DFT results

SrLaFe2O6 in P4/mmm, spins alternating (001) planes by PBEsol => theoretical E_gap 0.00 eV
ReMo₃S₄Te₄ in Pm by optB86b-vdW => density of states within about 0.4 eV of the Fermi energy 0.346 states/eV per atom
Cu₅In₃O₄ in C2, +1% biaxial strain parallel to (001) by r²SCAN => elastic strain energy 0.242 meV per atom, average in-plane normal stress (+ tensile, − compressive) 0.310 GPa
NbTaLi₂O₆ in R3̄, +3.6% biaxial strain parallel to (0001) by PBE0@PBE => theoretical smallest direct gap 5.256 eV
BiKO₂ in P4mm by vdW-DF-cx => electron band mass 0.38 m_e
LaAlSc2O6 in R32 by MACE-MPA-0 (machine-learned potential) (remark: without LO-TO splitting) => highest Γ-point phonon frequency 669 cm^-1
2H-WSe₂, -1.6% biaxial strain parallel to (0001) by PBE+D3(BJ) => elastic strain energy 7.810 meV per atom, average in-plane normal stress (+ tensile, − compressive) -3.975 GPa
CdPb₂I₆ in P3m1 by LDA (remark: doubtful: it includes the strain energy of another functional's geometry) => formation enthalpy -0.92 eV/atom
TiAlPbLaO₆ in P4₂/mmc by LDA => directional harmonic mean hole mass ⟨1/mh*⟩⁻¹ 0.885 m_e
InAuO₂ in P6₃/mmc, ε_[112̄0] = -1.2%, uniaxial by PET-OMat-S (machine-learned potential) => elastic strain energy 0.756 meV per atom, uniaxial normal stress (compression negative) -1.325 GPa
In₃NAsSb in P3m1 by PBEsol => formation enthalpy 0.17 eV/atom
SnPd₂Ag in F4̄3m by LDA => density of states within about 0.2 eV of the Fermi energy 0.421 states/eV per atom, ⟨vF⟩ 8.700 10⁵ m/s
NiTiSi in P6̄2m by LDA => density of states within about 0.2 eV of the Fermi energy 0.638 states/eV per atom
MgO in Fm3̄m by LDA => mean atomic volume 9.0 Å³/atom [experiment: volume 9.35 Å³/atom (300 K, diffraction)]
In₅PAs₄ in I4̄, ε_[100] = -1%, uniaxial by LDA => c lattice constant 6.012 angstrom, calculated density 5.618 g/cm³, ⟨dNN⟩ 2.566 angstrom, shortest P nearest-neighbour distance 2.528 angstrom, longest P–X distance (X = first-shell neighbor) 2.530 angstrom, average lateral strain 0.354 %
K2NiF4-type Ca₂GeO₄ by LAK (remark: doubtful: it includes the strain energy of another functional's geometry) => ΔE (vs. P21/c phase) 74.00 meV per atom
SrInBi in P63/mmc by PET-OMAD-S (machine-learned potential) => elastic constant C11 48.25 GPa, elastic constant C12 50.63 GPa, elastic constant C13 17.18 GPa, elastic constant C33 41.96 GPa, elastic constant C44 12.38 GPa
Al₄S₃Se₃ in P2/m by r²SCAN+D3(BJ) => mean atomic volume 20.1 Å³/atom
Al₅InAs₆ in Pmm2 by GW (G0W0 from PBE) => theoretical E_gap 1.75 eV
SnTiCa₂O₆ in Pmm2 by PBE (remark: doubtful) => directional harmonic mean hole mass ⟨1/mh*⟩⁻¹ 1.643 m_e
InAlSc₃YAs₆ in Pmm2 by PBEsol => mean atomic volume 21.0 Å³/atom
MoCrN₂ in P6₃/mmc, +3.6% biaxial strain parallel to (0001) by r²SCAN => density of states within about 0.2 eV of the Fermi energy 0.698 states/eV per atom, elastic strain energy 43.66 meV per atom, average in-plane normal stress (+ tensile, − compressive) 20.73 GPa
Na₃H₆TaO₇ in R3, +1.6% biaxial strain parallel to (0001) by PBE => (0001) out-of-plane strain -0.697 %
Mo₂W₂Te₅SSe₂ in Cm, -2.4% biaxial strain parallel to (100) by r²SCAN+rVV10 => longest Te–X distance (X = first-shell neighbor) 2.716 angstrom, (100) out-of-plane strain 1.258 %
Al₃SbAs₂ in Imm2 by PBEsol => theoretical E_gap 0.97 eV
AlInO₃ in R3m by SevenNet-0 (machine-learned potential) => mean atomic volume 11.3 Å³/atom
TaNbN2 in P3m1 by PET-OMat-S (machine-learned potential) => mean atomic volume 13.4 Å³/atom
fluorite HfO₂ by PBE => elastic constant C44 66.21 GPa, Poisson's ratio (Hill) 0.305, longitudinal wave velocity of the polycrystalline aggregate 6.132 km/s, vt (polycrystal) 3.248 km/s, elastic Debye temperature θD 487.9 K [experiment: HfO2 (P21/c): Debye temperature 484 K (polycrystal, from elastic constants, from sonic-resonance elastic moduli); HfO2 (phase not stated): Poisson's ratio 0.2]
MoWS₄, 2D slab, using the WMoSe₄ cell parameters by r²SCAN => electron affinity (EA) 4.91 eV
AgLiH₂ in R3̄m by PBE+D3 => elastic constant C13 14.45 GPa, elastic constant C33 100.8 GPa, elastic constant C44 8.60 GPa, Poisson's ratio (Hill) 0.292, longitudinal wave velocity of the polycrystalline aggregate 3.526 km/s, vt (polycrystal) 1.909 km/s
Zn₅SeTe₄ in R3m by MACE-MPA-0 (machine-learned potential) => mean atomic volume 28.6 Å³/atom
ScTeCl, sheet, +3.6% uniaxial strain in its plane, at right angles to a shortest lattice vector by HSE06 => ionisation energy 7.51 eV